Computed values

Calculations on half-Heusler MnNiSb in F-43m with AM05 yield an enthalpy of formation of -0.15 eV per atom.
With G0W0@PBE, we obtain for rhombohedral CdCl2 in R-3m (on the r2SCAN+rVV10 structure) a theoretical Eg^dir of 5.73 eV. As measured, it has a band gap of 6.4 eV (single crystal, near-normal-incidence reflectance).
With AM05, we obtain for RbTi2(PO4)3 in R-3c an atomic volume of 13.3 A^3/atom. Experiment gives RbTi2(PO4)3 (R-3c) a volume of 12.97 Å³/atom (295 K, diffraction).
With revPBE+D3, we obtain for calcite-type MgCO3 a G_iso of 66.5 GPa, an isotropic Young's modulus of 164 GPa, an isotropic Poisson's ratio of 0.235, a stiffness matrix element C11 of 242 GPa, a stiffness matrix element C12 of 63.2 GPa and a stiffness matrix element C13 of 51.8 GPa. As measured, MgCO3 (R-3c) has a shear modulus of 68 GPa (Voigt-Reuss-Hill average of ultrasonic constants), a Young's modulus of 169.7 GPa (magnesite), a Poisson's ratio of 0.251 (calcite type, 298 K, Hill average of single-crystal stiffnesses, ultrasonic pulse), a C11 of 259 GPa (magnesite), a C12 of 75.6 GPa (magnesite, 298 K) and a C13 of 61 GPa (Brillouin scattering).
Calculations on LiGaO2 in Pna21 with r2SCAN+D3 yield a stiffness matrix element C33 of 166 GPa, a stiffness matrix element C44 of 53.2 GPa and a stiffness matrix element C66 of 53.5 GPa.
Calculations on La4Cu6MnS10 in P-1 with optB88-vdW yield a theoretical Eg^dir of 1.32 eV.
Calculations on monoclinic K3Ta2AsS11 in Cc with DFT (LDA) yield a cell length a of 14.038 Å, a lattice parameter b of 12.071 Å, a length of lattice vector c of 9.178 Å and a β of 100.24 degrees.
With revTPSS, we obtain for K4Si23 in Pm-3n a compressional wave velocity vp of 7.83 km/s, a S-wave velocity VS of 4.70 km/s and a ΘD of 569 K. In the lab, it shows a Debye temperature of 577 K (type-I clathrate).
Calculations on chalcopyrite CuGaSe2 in I-42d with MS2 yield an enthalpy of formation of -0.43 eV per atom. Measurements on it find a formation enthalpy of -316.6 kJ/mol.
Calculations on dwornikite (NiSO4·H2O) with PBE+U yield a Ni spin moment of 1.75 Bohr magnetons.
Calculations on skutterudite CoAs3 with rev-vdW-DF2 yield a G_iso of 86.2 GPa, an isotropic Young's modulus of 208 GPa, an isotropic Poisson's ratio of 0.204, a stiffness matrix element C11 of 250 GPa, a stiffness matrix element C12 of 50.5 GPa and a stiffness matrix element C13 of 50.5 GPa.
With RPBE, we obtain for B2 CsBr an atomic volume of 48.0 A^3/atom.
With BEEF-vdW, we obtain for scheelite-type BaMoO4 in I41/a a G_iso of 22.9 GPa, an isotropic Young's modulus of 59.8 GPa, an isotropic Poisson's ratio of 0.304, a stiffness matrix element C11 of 83.4 GPa, a stiffness matrix element C12 of 42.1 GPa and a stiffness matrix element C13 of 34.5 GPa.
Calculations on chalcopyrite ZnGeAs2 in I-42d with r2SCAN+rVV10 yield an E_coh of 3.18 eV per atom.
With BLYP, we obtain for hexagonal Bi2Ge3O9 in P63/m a theoretical bandgap of 3.05 eV.
Calculations on tetragonal PtHg2 in P4/mmm with OFR2 yield an enthalpy of formation of -0.11 eV per atom. Experiment gives it a formation enthalpy of -5.5 kcal/mol, or -0.0795 eV/atom.
With vdW-DF-cx, we obtain for Cr2SiO4 in Fddd an enthalpy of formation of -2.02 eV per atom.
Calculations on α-Bi2Se3 with r2SCANh yield a theoretical Eg^dir of 1.21 eV. As measured, Bi2Se3 (R-3m) has a band gap of 0.27 eV (tetradymite, 298 K).
With DFT (PBEsol), we obtain for Ni2ZrSn in Fm-3m a cell length a of 6.228 Å. In the lab, it shows a = 6.27 Å (MnCu2Al type (Heusler), X-ray powder diffraction).
Calculations on orthorhombic Li2GeO3 in Cmc21 with RPBE yield a bulk modulus of 61 GPa.
Calculations on stannite-type Cu2CdSnSe4 with BEEF-vdW yield an atomic volume of 26.1 A^3/atom. In the lab, it shows a volume of 24.26 Å³/atom (diffraction).
With r2SCAN+D4, we obtain for tetragonal LaOCl in P4/nmm an enthalpy of formation of -3.58 eV per atom. When LaOCl (P4/nmm) is measured, the formation enthalpy is -1028 kJ/mol (powder, 298 K, oxide melt drop solution calorimetry).
Calculations on orthorhombic CsYHgSe3 in Cmcm (on the r2SCAN+rVV10 structure) with r2SCAN+rVV10 with independent particles and HSE06's gap, where absorption reaches 1 per μm yield a theoretical Eg (optical) of 2.46 eV. Experimentally, it has a band gap of 2.54 eV (single crystal, (001) face, single-crystal optical absorption).
With BLYP, we obtain for rock-salt InTe (remark: the same as its TO mode, since it is a metal in this method) a longitudinal-optical (LO) phonon frequency at the Brillouin zone center of 51.6 1/cm.